Computed values

Calculations on a thin (100)-oriented layer of SrAu<sub>4</sub>ZnIn (thickness ≈ 7 Å, Ag substituted for the outermost Au) with HISS yield a theoretical band gap of 0.00 eV.
Calculations on ScBN<sub>2</sub> (C2/m, No. 12) with r2SCAN meta-GGA (remark: doubtful: the gap is so narrow that the bands may be crossed or inverted) yield a theoretical band gap of 0.08 eV.
Calculations on a thin (110)-oriented layer of Hf<sub>3</sub>SiN (slab thickness of about 10 Å, indexed in the ordered cell, Hf atoms nearest the surface replaced with Zr) with r2SCAN meta-GGA yield a theoretical band gap of 0.00 eV.
Calculations on LaIn<sub>3</sub>Bi<sub>2</sub>(001) surface (C2/c, No. 15) (18.4 Å thick film) with WC yield a theoretical band gap of 0.00 eV.
Calculations on SnGeTe<sub>2</sub>S<sub>2</sub> (C2, No. 5) with HSE06 hybrid DFT yield a theoretical band gap of 1.73 eV.
With HSE06 hybrid DFT, we obtain for the (100) surface of BaNbRhAs2 (I-4m2) (6.1 Å film) a theoretical band gap of 0.00 eV.
With DFT (PBEsol), we obtain for SrAgBiSe<sub>3</sub> (P2<sub>1</sub>/m, No. 11) a theoretical band gap of 0.85 eV.
Calculations on a 2D sheet of VSn<sub>2</sub>Se<sub>6</sub> (R-3, No. 148) (number of layers: 1) with HSE06+D3(BJ) (remark: not the ground state; doubtful) yield a theoretical band gap of 0.00 eV.
Calculations on a 2D sheet of Ge<sub>2</sub>SeTe (R3m, No. 160) (3-layer) with vdW-DF-cx yield a theoretical band gap of 0.00 eV.
Calculations on Cs<sub>2</sub>SnCl<sub>6</sub>(10-10) surface (P-3m1, No. 164) (6.2 Å thick film) with HSE06 hybrid DFT yield a theoretical band gap of 4.35 eV. Experiment gives bulk Cs2SnCl6 (Fm-3m) an optical gap of 4.89 eV (powder, diffuse reflectance).
With HISS, we obtain for a 2D sheet of In<sub>2</sub>Ga<sub>2</sub>Se<sub>5</sub>Te (Cm, No. 8) (number of layers: 1) a theoretical band gap of 1.46 eV.
Calculations on Ir<sub>7</sub>Rh<sub>3</sub>(010) surface (C2/m, No. 12) (3.8 Å thick film) with HSE06 hybrid DFT yield a theoretical band gap of 0.00 eV.